Calculated properties

rhombohedral ZnScInO4 [R3m, rhombohedral], In-site Sn (Sn_In), 1 in every 4 substituted by r2SCAN+D3(BJ)-ATM (remark: doubtful) => ΔE_sub 1.37 eV
1T-PtSe2 [P-3m1], sheet, 4 layers by DFT (r2SCAN) (remark: doubtful) => work function 4.89 eV
WCu2P2Cl2, W-site Nb (Nb_W) in a sheet, 1 in every 4 substituted by DFT (r2SCAN) (remark: doubtful) => E_vac − E_CBM 4.13 eV
rhombohedral In2Sc5YN8 [R3m, rhombohedral], neutral vacant In site (Va_In) (site 2 of 2), pure-element reservoirs, 48-atom supercell by r2SCAN+D3(BJ)-ATM (remark: doubtful: it includes the strain energy of another functional's geometry) => E_f 5.82 eV
cubic Rh3ScB [Pm-3m, cubic], neutral vacant Sc site (Va_Sc), pure-element reservoirs, 40-atom supercell by PET-OMAD-S (machine-learned potential) => E_f 5.81 eV
orthorhombic AlSc4InYN7 [Imm2, orthorhombic] by DFT (PBE) (remark: doubtful: the cell and its end members may not have kept one structure) => formation energy referenced to the Imm2 phases of Y2Sc4AlN7 and In2Sc4AlN7 8.328 meV atom⁻¹
orthorhombic Al4Cu2NiRu [Cmmm, orthorhombic], Cu-site Pd (Pd_Cu), with 12.5% palladium by DFT (PBE) => unit cell dimension a 5.842 Å, lattice parameter b 8.507 Å, lattice constant c 4.229 Å, ⟨d⟩ from the doped site to its 14 NNs 2.758 Å, ΔV_atom/V_atom 0.596 %
orthorhombic Al2CuAg [Imm2, orthorhombic], (100) face, 4.4 Å thin film by DFT (PBE) => surface energy 1.06 J/m²
monoclinic ordered Ga0.5Al0.5As [Cm, monoclinic], (010) face, 4.0 Å thin film by DFT (PBEsol) => surface energy 0.62 J/m²
WGeSi, thin (110)-oriented layer, t ≈ 12 Å, outermost Ge atoms replaced with Pt by DFT (PBE) => theoretical band gap 0.00 eV
β-Si3N4 by PET-OMat-S+D3(BJ) (machine-learned potential) => volume per atom 10.4 Å3/atom; vs measured: volume 10.39 Å³/atom (150 K, diffraction)
monoclinic ordered YSc0.5In0.5Al4N6 [Cm, monoclinic] by TPSS (remark: doubtful: it includes the strain energy of another functional's geometry) => formation energy referenced to the Cm phases of YScAl4N6 and YInAl4N6 -1.681 meV atom⁻¹
InAlNSb [P3m1], (11-20) surface, 5.9 Å film by DFT (PBE) (remark: doubtful) => work function 4.76 eV
Co2NiSi6 [P-3m1], As substituting for Si (next to 1 Co and 3 Ni), 1 in 24 by DFT (PBEsol) => ΔE_sub 1.03 eV
rhombohedral ScKO2 [R-3m, rhombohedral] by MACE-MPA-0 (machine-learned potential) => volume per atom 14.1 Å3/atom
delta-MoN [P6_3mc, hexagonal] by DFT (LDA) => DOS within ~0.4 eV of EF 0.390 states/eV per atom
La2NCl3 [Ibam], neutral Cl-on-N antisite, 24-atom cell by DFT (PBEsol) => theoretical maximum bandgap in the neighbourhood of the Fermi energy 2.800 eV, theoretical energy separation between the highest filled and lowest empty states 0.110 eV
lanarkite-type MoPb2O5 by DFT (PBEsol) (remark: doubtful) => effective mass of electrons 1.06 m₀
tetragonal CoVB2 [I-4m2, tetragonal], (100) face, 5.9 Å thin film by DFT (PBEsol) => surface energy 4.09 J/m²
WSe2, V substituting for W in a sheet, 1 in 12 by DFT (PBEsol) => unit cell dimension a 3.268 Å, thickness between the outermost atoms 3.358 Å, ⟨d⟩ from the doped site to its 6 NNs 2.473 Å, per-atom area change ΔA/A0 -0.117 %
monoclinic ordered Zr0.5Ti0.5O2 [Pc, monoclinic], (010) face, 10.0 Å thin film by DFT (PBE) => IP 7.16 eV
NbMoB4 [Immm] by PET-OMAD-S (machine-learned potential) => G_Hill 178.1 GPa, aggregate Young's modulus Y (VRH) 438.9 GPa, maximum zone-centre vibrational frequency of the computational cell 821.1 cm^-1, formation energy referenced to the P6/mmm phases of NbB2 and MoB2 5.203 meV atom⁻¹, Hill-averaged Poisson ratio 0.232, polycrystalline longitudinal sound velocity 8.387 km s⁻¹
cubic Nb [Im-3m, cubic] by AM05 => DOS within ~0.2 eV of EF 1.529 states/eV per atom, mean magnitude of the group velocity on the Fermi surface 5.556 10⁵ m/s
trigonal MoTaS2Te2 [P3m1, trigonal], S-site As (As_S) (next to 3 Mo), 1 in every 8 substituted by r2SCAN+rVV10 (remark: doubtful: it includes the strain energy of another functional's geometry) => ΔE_sub 1.52 eV
B33 NiZr, (001) face, 10.2 Å thin film by DFT (r2SCAN) => DOS within ~0.2 eV of EF 0.797 states/eV per atom
rhombohedral ordered CuIn0.5Al0.5O2 [R-3m, rhombohedral] by SevenNet-0 (machine-learned potential) => elastic constant C44 17.03 GPa, Hill-averaged Poisson ratio 0.376, polycrystalline longitudinal sound velocity 5.759 km s⁻¹, polycrystalline transverse sound velocity 2.567 km s⁻¹, elastic Debye temperature θD 375.1 K
In2AlAs2Sb [Imm2], (010) surface, 4.3 Å film by PBE+D3 => IP 4.60 eV
monoclinic ordered Si0.5Ge2.5N4 [Pm, monoclinic], neutral vacant Ge site (Va_Ge) (site 4 of 5), pure-element reservoirs, 42-atom supercell by r2SCAN+D3(BJ) (remark: doubtful: it includes the strain energy of another functional's geometry) => E_f 9.09 eV
hexagonal ReCaH9 [P6_3/mmc, hexagonal] by DFT (PBE) => mean clamped-ion dielectric constant 4.319
MoPt2-type Ni2V, (010) face, 7.1 Å thin film by DFT (PBEsol) => DOS within ~0.2 eV of EF 1.310 states/eV per atom
monoclinic Al6P3SbAs2 [C2, monoclinic] by PET-MAD-S 1.6 (machine-learned potential) => B0 68 GPa
AgCd2AlTe4 [Pmm2], neutral Te-on-Cd antisite, 32-atom cell, from the pure elements by PET-OMat-S (machine-learned potential) => E_f 1.80 eV